Computed values

With r²SCAN+rVV10, we obtain for the (112̄2) surface plane of cobalt monotelluride (CoTe) [P6₃/mmc] a workfunction of 4.70 eV. Calculations on the (001) surface plane of Ga2 Mn1 [P1̄] with r²SCAN yield a workfunction of 4.19 eV. Calculations on the (102̄) surface plane of low-temperature Mn₄Al₁₁ with r²SCAN yield a workfunction of 4.19 eV. Calculations on the (001) surface plane of Al1 C2 Nb5 [Immm] with r²SCAN yield a workfunction of 4.26 eV. Calculations on the (101̄0) surface plane of In3 Sr1 [P6₃/mmc] with PBEsol yield a workfunction of 3.05 eV. With r²SCAN+rVV10, we obtain for the (311) surface of HfZrTc2 [Fm-3m] a workfunction of 3.66 eV. With r²SCAN, we obtain for the (113) surface of NbW [Cmmm] a workfunction of 3.95 eV. With r²SCAN, we obtain for the (101̄1) surface plane of Mo4 N3 [P6₃/mmc] a workfunction of 4.75 eV. With r²SCAN, we obtain for the (021) surface plane of Au3 Ge5 Sr2 [Ibam] a workfunction of 3.93 eV. With r²SCAN, we obtain for the (112̄0) surface plane of S1 Se3 Ti3 [P6₃/m] a workfunction of 4.43 eV. Calculations on the (211) surface plane of Pd4 Si2 Y1 [P4₂/mnm] with r²SCAN yield a workfunction of 4.33 eV. With r²SCAN, we obtain for the (101̄) surface plane of Cu1 Li1 P1 [C2/m] a workfunction of 3.35 eV. With PBEsol, we obtain for the (112) surface of Ni2B [I4/mcm] (no spin) a workfunction of 4.99 eV. With r²SCAN, we obtain for the (0001) surface of Y3In [P63/mmc] a workfunction of 3.57 eV. Calculations on the (203) surface plane of Ca1 Hf2 N3 [Pnma] with r²SCAN yield a workfunction of 1.77 eV. Calculations on the (013) surface plane of Al1 Lu2 Ni2 [Immm] (no spin) with LDA yield a workfunction of 3.80 eV. With PBEsol, we obtain for the (010) surface plane of Ir1 Mo1 Ti3 [Cmcm] a workfunction of 3.65 eV. Calculations on the (105) surface plane of Ce1 Fe2 Si2 [I4/mmm] with r²SCAN yield a workfunction of 3.38 eV. Calculations on the (221) surface plane of L12 TiPt₃ [Pm3̄m] with r²SCAN yield a workfunction of 4.80 eV. Measurements on TiPt3 (Pm-3m) find a work function of 5.02 eV (single crystal, (111) face, ultraviolet photoelectron spectroscopy). With r²SCAN, we obtain for the (107) surface plane of Mo3 Ta4 W2 [I4/mmm] a workfunction of 4.49 eV. With r²SCAN, we obtain for the (201̄) surface plane of C2 Nb3 [C2/m] a workfunction of 3.81 eV. Calculations on the (331) surface plane of Hf1 Pa1 Tc2 [Fm3̄m] with r²SCAN+rVV10 yield a workfunction of 3.74 eV. With r²SCAN, we obtain for the (112̄0) surface plane of Ag2 Y1 Zn3 [P6/mmm] a workfunction of 3.93 eV. With r²SCAN, we obtain for the (103) surface plane of Co2 Ge2 Pr1 [I4/mmm] a workfunction of 4.05 eV. Calculations on the (100) surface plane of Al4 Sr1 [I4/mmm] with r²SCAN+rVV10 yield a workfunction of 3.72 eV. When Al4 Sr1 (body-centred tetragonal, I4/mmm) is measured, the work function is 3.05 eV (film, (001) face, UPS secondary electron cutoff). Calculations on the (0001) surface of GdGa3 [P63/mmc] with r²SCAN yield a workfunction of 3.74 eV. Calculations on the (101) surface plane of Hf1 Ni3 [Pmmn] (no spin) with r²SCAN+rVV10 yield a workfunction of 4.42 eV. With PBEsol, we obtain for the (110) surface plane of P1 Zr3 [P4₂/n] a workfunction of 3.21 eV. Calculations on the (112̄2) surface plane of Al1 Ir3 Pr2 [P6₃/mmc] with PBEsol yield a workfunction of 3.56 eV. With r²SCAN, we obtain for the (312̄) surface plane of Hf3 N4 Zr2 [C2/m] a workfunction of 2.69 eV. With PBEsol, we obtain for the (111) surface of L12 TaRh3 [Pm-3m] a workfunction of 5.04 eV. Calculations on the (023) surface plane of Be1 O1 Zr3 [Cmcm] with r²SCAN yield a workfunction of 3.81 eV.